Calculated properties

## Si3GeSn2 [P3m1]
GFN1-xTB (tight binding) results
bulk modulus B: 66 GPa

## ordered Hf0.5Zr0.5Se2 [I-4m2]
hybrid DFT (HSE06) results
calculated width of the largest electronic gap close to EF: 0.464 eV
calculated HOMO-LUMO energy gap ΔEHL: 0.464 eV

## PbBr2 [P63mc], free-standing 2D crystal, 1 layer
DFT (r2SCAN) results
electron affinity χ: 4.1 eV

## calcite CaCO3
PBE+D3(BJ) results
cell volume per atom: 12 Å³ per atom
experimental value: volume = 12.20 Å³/atom (diffraction)

## PdPtSTe [R3m], free-standing 2D crystal, 3 layers
rev-vdW-DF2 results
energy of cleavage: 0.7 J m⁻²

## SiO2 [Pna21], (010) surface, 10.6 Å film
BKS (force field) results
remark: doubtful
surface formation energy: 2.8 J m⁻²
experimental value: SiO2 (phase not stated): mean surface energy = 0.287 J/m² (surface free energy in vacuo)

## HfTi3O8 [P-4m2]
DFT-PBE results
highest Γ-point phonon frequency of the simulation cell: 708.9 cm-1

## (010)-oriented Ta5NbC6 surface [C2/m], 14.3 Å film
DFT-PBE results
surface formation energy: 3.3 J m⁻²

## BaNiS2 [P4/nmm], Ni-site Al, 25% Al
DFT (r2SCAN) results
DOS within ~0.4 eV of EF: 0.229 states/eV per atom
DOS spin polarization near EF: -51.35 %

## (11-20)-oriented InAlCTe surface [R3m], 7.1 Å film
DFT-PBEsol results
ionization energy: 4.6 eV

## (001)-oriented B27 FeB surface, 7.9 Å film
DFT-PBE results
remark: doubtful: it includes the strain energy of another functional's geometry
surface formation energy: 2.8 J m⁻²

## body-centered tetragonal In
DFT-PBEsol results
DOS within ~0.2 eV of EF: 0.469 states/eV per atom
⟨vF⟩: 14.88 10⁵ m/s

## ordered Cd0.5Zn0.5Sn0.75Ge0.25O3 [R3]
DFT-PBEsol results
density: 6.867 g/cm³
mean nearest-neighbour (NN) spacing: 2.016 Å
unit-cell parameter a: 5.333 Å
c: 28.75 Å
mean separation ⟨d⟩ between tin and its 6 closest neighbors: 2.083 Å
mean separation ⟨d⟩ between germanium and its 6 closest neighbors: 1.950 Å

## (11-20)-oriented ordered Sn0.5Ge0.25Si0.25 surface [R3m], 6.3 Å film, hydrogen-capped
DFT (LDA) results
ionization energy: 4.8 eV

## Hf2GaSb3 [P-4m2], Hf-site W, 25% W
SCAN results
DOS within ~0.4 eV of EF: 0.362 states/eV per atom

## ordered Al1.5Ga0.5O3 [R3], Al-site Sn (site 3 of 3), 1 in 12
DFT-PBEsol results
net spin magnetization integrated over the cell: 0.926 μB
maximum atom-resolved spin moment: 0.312 μB